First-principles data

| Formula | Space group | Case | observed | Method | Result |
|---|---|---|---|---|---|
| hexagonal ZnS | - | - | - | GGA-PBEsol | lowest optical-branch frequency at the BZ center (negative for an imaginary mode) 69.05 cm⁻¹ |
| beta-Si3N4 | P63/m | - | electronic permittivity 4, refractive index 2.05 (β, at 589 nm, in the basal plane) | GGA-PBEsol | lowest optical-branch frequency at the BZ center (negative for an imaginary mode) 174.3 cm⁻¹; average ε∞ 4.307; long-wavelength index of refraction (isotropic average) 2.075; double refraction (ne − no) 0.019 |
| zinc-blende BeSe | - | uniaxially strained by -3.6% along [111] | unstrained BeSe (F-43m): electronic permittivity 6.1 | GGA-PBEsol | lowest optical-branch frequency at the BZ center (negative for an imaginary mode) 517.8 cm⁻¹; average ε∞ 6.172; long-wavelength index of refraction (isotropic average) 2.484; double refraction (ne − no) -0.027 |
| InGaSb2 | P3m1 | - | - | BLYP+D3 | lowest optical-branch frequency at the BZ center (negative for an imaginary mode) 34.34 cm⁻¹ |
| monoclinic InGa3Al2P6 | Cm | - | - | GFN1-xTB (tight binding) | lowest optical-branch frequency at the BZ center (negative for an imaginary mode) 49.97 cm⁻¹ |
| ScInAl2O6 | R3 | - | - | GGA-PBEsol | lowest optical-branch frequency at the BZ center (negative for an imaginary mode) 170.0 cm⁻¹; average ε∞ 4.214; long-wavelength index of refraction (isotropic average) 2.053; double refraction (ne − no) -0.071 |
| delta-WN | - | uniaxially strained by -1.6% along [1-100] | - | GGA-PBE | lowest optical-branch frequency at the BZ center (negative for an imaginary mode) 448.4 cm⁻¹ |
| cubic ZrO2 | - | pressure: 1.5 GPa | - | GGA-PBE | lowest optical-branch frequency at the BZ center (negative for an imaginary mode) 227.0 cm⁻¹ |
| tetragonal YGeSbTe4 | I-4m2 | - | - | SevenNet-0 (machine-learned potential) | lowest optical-branch frequency at the BZ center (negative for an imaginary mode) -78.23 cm⁻¹ |
| rhombohedral Pb2SnMg2S5 | R3m | - | - | PET-MAD-S 1.6 (machine-learned potential) | lowest optical-branch frequency at the BZ center (negative for an imaginary mode) 35.54 cm⁻¹ |
| tetragonal LaLuSc2O6 | P4/mmm | - | - | MACE-MPA-0 (machine-learned potential) | lowest optical-branch frequency at the BZ center (negative for an imaginary mode) -307.8 cm⁻¹ |
| monoclinic KLaAl2As2 | Pm | - | - | PET-OMAD-S (machine-learned potential) | lowest optical-branch frequency at the BZ center (negative for an imaginary mode) 67.98 cm⁻¹ |
| orthorhombic Ti3Cu2Ru | Pmmn | - | - | MACE-MPA-0 (machine-learned potential) | lowest optical-branch frequency at the BZ center (negative for an imaginary mode) 86.75 cm⁻¹ |
| cubic HfPt5 | F-43m | - | - | SevenNet-0 (machine-learned potential) | lowest optical-branch frequency at the BZ center (negative for an imaginary mode) -69.64 cm⁻¹ |
| 2H-CuInO2 | P63/mmc | - | - | GGA-PBE | lowest optical-branch frequency at the BZ center (negative for an imaginary mode) 37.02 cm⁻¹ |
| monoclinic ordered Zr0.25Ti0.75Si | Pm | - | - | PET-MAD-S 1.6 (machine-learned potential) | lowest optical-branch frequency at the BZ center (negative for an imaginary mode) 157.2 cm⁻¹ |
| orthorhombic Lu2InN3 | Immm | - | - | SevenNet-0+D3(BJ) (machine-learned potential) | lowest optical-branch frequency at the BZ center (negative for an imaginary mode) 103.0 cm⁻¹ |
| orthorhombic ordered W0.5Mo0.5 | Cmme | under biaxial strain of +2% in the (010) plane | - | MACE-MPA-0 (machine-learned potential) | lowest optical-branch frequency at the BZ center (negative for an imaginary mode) 88.77 cm⁻¹ |
| delafossite CuLaO2 | R-3m | - | - | GGA-PBEsol | lowest optical-branch frequency at the BZ center (negative for an imaginary mode) 113.2 cm⁻¹; average ε∞ 4.924; long-wavelength index of refraction (isotropic average) 2.219; double refraction (ne − no) -0.119 |
| trigonal TiWC | P3m1 | - | - | PET-OMAD-S (machine-learned potential) | lowest optical-branch frequency at the BZ center (negative for an imaginary mode) 174.4 cm⁻¹ |
| tetragonal RbMg2AsSe | I-4m2 | - | - | PBEsol+D3 | lowest optical-branch frequency at the BZ center (negative for an imaginary mode) 43.23 cm⁻¹ |
| tetragonal GeZn2PAs | P4mm | - | - | PET-OMat-S (machine-learned potential) | lowest optical-branch frequency at the BZ center (negative for an imaginary mode) -96.78 cm⁻¹ |
| AuPdCo2Ge4 | Pm | - | - | PET-OMat-S (machine-learned potential) | lowest optical-branch frequency at the BZ center (negative for an imaginary mode) 65.42 cm⁻¹ |
| rhombohedral B2O3 | R-3c | - | - | rev-vdW-DF2 | lowest optical-branch frequency at the BZ center (negative for an imaginary mode) 43.41 cm⁻¹ |
| rutile-type FeF2 | - | - | - | SevenNet-0 (machine-learned potential) | lowest optical-branch frequency at the BZ center (negative for an imaginary mode) 79.42 cm⁻¹ |
| tetragonal BaCaTi2O6 | I-42m | in the SrCaTi2O6 lattice | - | GGA-PBEsol | lowest optical-branch frequency at the BZ center (negative for an imaginary mode) -61.34 cm⁻¹ |
| InN | - | ε_biax = +3% in the (0001) plane, all other strains zero | - | GGA-PBEsol | lowest optical-branch frequency at the BZ center (negative for an imaginary mode) 88.48 cm⁻¹ |
| KNbO3 | P4mm | -2.25% uniaxial strain along [110], other dimensions held | unstrained KNbO3 (Amm2): electronic permittivity 4.69, refractive index 2.21 (single crystal) | r²SCAN+D3(BJ)-ATM | lowest optical-branch frequency at the BZ center (negative for an imaginary mode) 50.08 cm⁻¹; average ε∞ 5.074; long-wavelength index of refraction (isotropic average) 2.253 |
| Pd3Ni5Si8 | Cm | - | - | PET-OMat-S (machine-learned potential) | lowest optical-branch frequency at the BZ center (negative for an imaginary mode) 94.79 cm⁻¹ |
| trigonal In4ScAlN6 | P3m1 | pressure: 20 GPa | - | GGA-PBEsol | lowest optical-branch frequency at the BZ center (negative for an imaginary mode) 40.40 cm⁻¹ |
| ZrTa2Ge2Si4 | C2 | - | - | MACE-MPA-0 (machine-learned potential) | lowest optical-branch frequency at the BZ center (negative for an imaginary mode) 109.6 cm⁻¹ |
| ZnTe | F-43m | +2.25% biaxial strain in the (001) plane | - | GGA-PBEsol | lowest optical-branch frequency at the BZ center (negative for an imaginary mode) 178.8 cm⁻¹ |